V₉Nb₂ (C2/m), at p = 3 GPa
functional: PET-MAD-S 1.6 (machine-learned potential)
cell volume per atom: 14.1 Å^3/atom

Cr₆AgSe₈ (R-3)
functional: PET-OMat-S (machine-learned potential)
cell volume per atom: 18.5 Å^3/atom

WPtNi₆ (P4/mmm)
functional: PET-OMat-S (machine-learned potential)
cell volume per atom: 12.0 Å^3/atom

AuSi₄P₂ (C2/m)
functional: HSE06
cell volume per atom: 17.7 Å^3/atom

Na₂TlPS₄ (I-42m)
functional: SevenNet-l3i5 (machine-learned potential)
cell volume per atom: 25.8 Å^3/atom

Ge5Si8C (R3m), -2% biaxial strain in the (0001) plane
functional: GFN1-xTB (tight binding)
cell volume per atom: 20.6 Å^3/atom

C₂H₃P (Cmc2₁)
functional: PET-OMat-S+D3(BJ) (machine-learned potential)
remark: doubtful: it relaxed to a cell whose proportions differ from the given one's by over 8%
cell volume per atom: 13.0 Å^3/atom

chalcopyrite AgAlSe2 (I-42d), +1% uniaxial strain along [001]
functional: PBEsol
cell volume per atom: 24.1 Å^3/atom
observed: unstrained AgAlSe2 (I-42d): volume 23.83 Å³/atom (diffraction)

CaAgZnSi₂ (F222), I-4m2 atomic arrangement
functional: r²SCAN
cell volume per atom: 18.4 Å^3/atom

LuAlH6 (R-3m), at 2 GPa
functional: optPBE-vdW
cell volume per atom: 8.0 Å^3/atom

In4AlP4As (R3m)
functional: r²SCAN
cell volume per atom: 25.1 Å^3/atom

As₂S₂Se (R-3m)
functional: PET-OMat-S+D3(BJ) (machine-learned potential)
cell volume per atom: 21.0 Å^3/atom

RuIn3 (P42/mnm), +1.5% biaxial strain in the (110) plane
functional: PET-MAD-S 1.6+D3(BJ) (machine-learned potential)
cell volume per atom: 22.4 Å^3/atom

Mg₆TiO₈ (Fm-3m)
functional: HSE06
cell volume per atom: 10.0 Å^3/atom

PN₂F₅ (P1)
functional: HSE06+D3
cell volume per atom: 16.4 Å^3/atom

Ta6W5Ru (Immm)
functional: HSE06
cell volume per atom: 16.6 Å^3/atom